DFT results

1. hexagonal iron germanide: PBEsol a 4.899 Å, unit cell dimension c 3.972 Å [measured: a = 4.998, c = 4.051 Å (single crystal, 293 K, single-crystal X-ray diffraction)]
2. Ge (germanium) (P$\bar{3}$m1, trigonal), Ti$_\text{Ge}$, substituted fraction x = 1/36: HSE06 calculated widest DOS gap near the Fermi level E$_F$ 0.734 eV, calculated energy gap between occupied and unoccupied states 0.734 eV